DFT results

PBE gives LiVO2 (space group I4_1/amd, tetragonal) (+1.2% uniaxial strain along [110]) a density of states within about 0.4 eV of the Fermi energy of 0.517 states/eV per atom, a largest local magnetic moment (spin contribution) of 1.522 μB, an E(ε) − E(0) of 0.695 meV atom⁻¹ and a uniaxial normal stress (compression negative) of 2.070 GPa.
GW (G0W0 from PBE) predicts that rhombohedral barium titanate (+1.5% biaxial strain in the (0001) plane) has a calculated E_gap of 4.04 eV. In experiments on unstrained BaTiO3 (tetragonal, P4mm), the band gap is 3.3 eV.
PBE+D3(BJ) gives Sb4S2TeSeI4 (space group Pm) (+1.2% shear strain between [010] and [100]) a calculated minimum vertical band gap of 1.098 eV.
r²SCAN gives Ti2MoAlC2 (space group P6_3mc, hexagonal) (at 2.5 GPa) a density of states within about 0.4 eV of the Fermi energy of 0.332 states/eV per atom.
LDA (VWN) gives Ir2NiCuAl4 (space group Cmmm, orthorhombic) (+2.4% uniaxial strain along [010]) a density of states within about 0.2 eV of the Fermi energy of 0.329 states/eV per atom.
r²SCAN predicts that MnFe2PtNi8 (space group Pmmm, orthorhombic) has a density of states within about 0.4 eV of the Fermi energy of 0.531 states/eV per atom, a spin polarization near the Fermi level of -43.34 % and a largest local magnetic moment (spin contribution) of 3.567 μB.
PBEsol gives S (sulfur) (space group P3_121, trigonal) a calculated minimum vertical band gap of 2.279 eV.
LDA predicts that Ga4Se3S (space group P3m1) (-3.6% biaxial strain in the (0001) plane) has a lowest optical-branch frequency at the BZ center (negative for an imaginary mode) of 19.22 1/cm.
PBE gives Cu3TeS3Cl (space group R3m, rhombohedral) (-2.4% biaxial strain in the (10-10) plane) a cell volume per atom of 20.1 Å3/atom. When unstrained Cu3TeS3Cl (R3m) is measured, the volume is 20.34 Å³/atom (293 K, diffraction).
PBE gives CdZnSe2 (space group P-4m2) an average electron effective mass of 0.06 m_e.
r²SCAN gives ordered AlP0.5Sb0.5 (space group R3m, rhombohedral) (at 2 GPa) an orientationally averaged effective hole mass (harmonic average) of 0.246 m_e.
SevenNet-0+D3(BJ) (machine-learned potential) gives H12CuPbN2O6 (space group P-1) (remark: without LO-TO splitting) a highest Γ-point phonon frequency of 3448 1/cm.
HSE06@PBE predicts that CdSbS2Br (space group C2/m) (+1.5% uniaxial strain along [100]) has a calculated minimum vertical band gap of 2.329 eV.
PET-OMat-S (machine-learned potential) gives RuCoNiSi6 (space group Imm2) (+1.5% shear strain between [100] and [001]) an E(ε) − E(0) of 0.334 meV atom⁻¹ and a shear stress τ of 0.519 GPa.
PET-OMAD-S (machine-learned potential) predicts that Hg3Li (space group P6_3/mmc, hexagonal) has a heat of formation of -0.27 eV atom⁻¹. When it is measured, the formation enthalpy is -110 kJ/mol (give or take 0.022, at 291 K).
PET-OMat-S (machine-learned potential) predicts that Hg2SSe (space group P3m1) has a C44 of 12.98 GPa, a Poisson's ratio (Voigt–Reuss–Hill average) of 0.351, a polycrystalline longitudinal sound velocity of 2.956 km s⁻¹, a polycrystalline transverse sound velocity of 1.415 km s⁻¹ and a Debye temperature from elastic constants of 154.3 K.
PBE predicts that BaYbPBr (space group R3m) (-1.2% uniaxial strain along [0001]) has a cell volume per atom of 32.0 Å3/atom.
PBE gives W2CoPtP2 (space group Pmn21) (-0.5% biaxial strain in the (001) plane) a maximum distance from Co to its first-shell neighbors of 2.187 Å and a (001) out-of-plane strain of 0.460 %.
HSE06@PBE predicts that KLaMg2O4 (space group P4/mmm, tetragonal) (+3% biaxial strain in the (001) plane) has a calculated minimum vertical band gap of 2.728 eV.
PBE+D4 gives ordered In0.25Ga0.5Al0.25As (space group R3m, rhombohedral) (-1% uniaxial strain along [0001]) an E(ε) − E(0) of 0.897 meV atom⁻¹ and a uniaxial normal stress (compression negative) of -1.167 GPa.
PBEsol gives L11 CoPt (-3% uniaxial strain along [0001]) an avg. transverse strain ε_T of 0.778 %.
PET-OMat-S (machine-learned potential) gives Au3AgIn (space group P3m1) (-1% biaxial strain in the (0001) plane) an E(ε) − E(0) of 1.411 meV atom⁻¹ and a mean in-plane stress σ_∥ (positive = tensile) of -1.048 GPa.
PBEsol gives FeNiBi2 (space group Cmmm, orthorhombic) (-2.4% uniaxial strain along [100]) a lattice parameter along the a axis of 5.264 Å, a lattice constant b of 9.886 Å, a unit-cell edge length c of 8.957 Å, a D_calc of 11.38 g/cm^3, a mean nearest-neighbour distance of 2.661 Å and a shortest Ni–neighbor distance in the first coordination shell of 2.632 Å.
PET-OMAD-S (machine-learned potential) predicts that NbMoN2 (space group P-3m1, trigonal) has a cell volume per atom of 10.2 Å3/atom.
PBE predicts that ordered Hf0.25Zr0.25Ti0.5O2 (space group C222, orthorhombic) has a heat of formation of -3.27 eV atom⁻¹.
PBE predicts that Nd2S2Te (space group P-3m1, trigonal) has a cell volume per atom of 28.7 Å3/atom. Experimentally, it has a volume of 28.33 Å³/atom (diffraction).
PBE predicts that ScYN2 (space group C2) has an average of the 6 shortest interatomic distances from the Y site of 2.395 Å.
BLYP predicts that ordered Cd0.75Hg0.25Te (space group P-43m, cubic) has a cell volume per atom of 39.1 Å3/atom.
HSE06 gives MnVO4 (space group Pmn2_1, orthorhombic) (+4.5% shear strain between [100] and [001]) a largest local magnetic moment (spin contribution) of 2.688 μB.
PBEsol gives BaBiO2Br (space group I4mm, tetragonal) (-1% uniaxial strain along [110]) a lattice parameter along the a axis of 4.042 Å, a unit-cell edge length c of 13.55 Å, a D_calc of 6.872 g/cm^3, a mean nearest-neighbour distance of 2.540 Å, a shortest Bi–neighbor distance in the first coordination shell of 2.239 Å and a maximum distance from Bi to its first-shell neighbors of 2.239 Å.
PBEsol predicts that ordered Sn0.2Si0.8C (space group Cm, monoclinic) (remark: without LO-TO splitting) has a highest Γ-point phonon frequency of 857 1/cm.
Stillinger-Weber (force field) predicts that ZnTe (space group F-43m) (-3% uniaxial strain along [110]) has a cell volume per atom of 28.1 Å3/atom. As measured, unstrained ZnTe (F-43m) has a volume of 28.22 Å³/atom (diffraction).